Simulation summary

PBEsol run on InGaMgO4 (space group R3m), N substituting for O (next to 3 In and 1 Mg), 25% N finished: length of lattice vector a = 3.330 Å, unit cell dimension c = 26.19 Å, average distance from the dopant site to its 4 nearest neighbors = 2.203 Å, relative change in mean atomic volume = 2.947 %
PBEsol run on Cd2GaTaP4 (space group Pmm2, orthorhombic), germanium-for-phosphorus substitution (next to 2 Cd and 2 Ta), 1 in 16 finished: length of lattice vector a = 3.896 Å, unit cell dimension b = 7.963 Å, unit cell dimension c = 5.869 Å, average distance from the dopant site to its 4 nearest neighbors = 2.659 Å, relative change in mean atomic volume = -0.815 %
PBEsol run on InGaAlP3 (space group Imm2), Si substituting for P (next to 2 Al and 2 In), 1 in 15 finished: length of lattice vector a = 3.914 Å, unit cell dimension b = 3.969 Å, average distance from the dopant site to its 4 nearest neighbors = 2.477 Å, relative change in mean atomic volume = 0.548 %
r2SCAN run on delta-Pd2Al3 finished: length of lattice vector a = 4.204 Å, unit cell dimension c = 5.190 Å [experimental value: a = 4.22, c = 5.15 Å (Ni2Al3 type (D5_13), hexagonal, X-ray diffraction)]
r2SCAN run on PbHgSTe (space group R3m) finished: length of lattice vector a = 4.853 Å, unit cell dimension c = 19.18 Å
PBE run on CaSnSiO5 (space group C2/c, monoclinic) finished: length of lattice vector a = 6.799 Å, unit cell dimension b = 8.996 Å, unit cell dimension c = 7.267 Å [experimental value: a = 6.668 Å (X-ray diffraction, on the paper's own axes)]
PBEsol run on Y2ScInN4 (space group R3m, rhombohedral) finished: length of lattice vector a = 3.350 Å, unit cell dimension c = 32.21 Å, mass per unit volume = 6.263 g/cc, avg. NN distance r_NN = 2.332 Å, shortest nearest-neighbor distance = 2.261 Å
PBEsol run on InGa2Al3N6 (space group P3m1, trigonal), germanium-for-gallium substitution (site 1 of 2), 1 in 6 finished: length of lattice vector a = 3.196 Å, unit cell dimension c = 15.79 Å, average distance from the dopant site to its 4 nearest neighbors = 1.898 Å, relative change in mean atomic volume = 0.762 %